Simulation summary

ordered Mo0.5W0.5O2 (Pc, #7) | SevenNet-l3i5 (machine-learned potential) (remark: doubtful: it relaxed to a cell whose proportions differ from the given one's by over 8%) | B0: 214 GPa
GaP (P63/mmc) | optB88-vdW (remark: without LO-TO splitting) | top zone-centre optical mode: 430 cm^-1; vs experiment: GaP (zincblende, F-43m): highest zone-centre phonon = 365 cm⁻¹ (quoted experimental phonon frequency)
ordered Hf0.5Zr0.5O2 (Pmmn, #59) | r2SCAN | volume per atom: 11.1 Å3/atom
C2W3Zr (P63/mmc, #194) | SevenNet-0 (machine-learned potential) | formation energy per atom: 0.02 eV per atom
Hf4SnZn (C2/m, #12), +3% biaxial strain in the (001) plane | PET-OMat-S (machine-learned potential) | volume per atom: 21.7 Å3/atom
ordered GaP0.2As0.8 (Cm, #8) | r2SCAN | lattice parameter a: 13.18 Å | b-axis lattice constant: 3.979 Å | lattice parameter c: 9.737 Å | D_calc: 5.077 g/cc | mean nearest-neighbour (NN) spacing: 2.417 Å | angle β between the conventional lattice vectors a and c: 119.5 deg
IrRu5 (P-6m2, #187) | LDA (remark: doubtful: the k-mesh, or the interpolation on it, may be too coarse) | average DOS within approximately ±0.2 eV of the Fermi level: 0.801 states/eV per atom
Al2InN6Y3 (P3m1, #156) | SevenNet-0 (machine-learned potential) | lowest zone-center optical phonon frequency (negative if imaginary): 47.45 cm^-1
GeN2OSi (P21, #4), -1.5% biaxial strain in the (100) plane | PBEsol | electron effective mass m*: 0.52 mₑ
Co8MoNbTa2 (P3m1, #156), +2.4% biaxial strain in the (0001) plane | PBE | out-of-plane strain normal to (0001): -1.762 %
B2NP (P3m1) | PBEsol (remark: without LO-TO splitting) | top zone-centre optical mode: 977 cm^-1
MoSi4Ti (F222, #22), -2% uniaxial strain along [100] | PBEsol | theoretical VBM–CBM gap: 0.00 eV